DFT results

Task: estimate the r2SCAN result for cubic perovskite TiSrO3 (-4.5% (111) biaxial strain, out-of-plane dimension fixed).
Answer: calculated minimum direct band gap 2.569 eV
Measurements on unstrained TiSrO3 (cubic perovskite, Pm-3m) find a smallest direct gap of 3.77 eV (single crystal, 300 K, spectroscopic ellipsometry).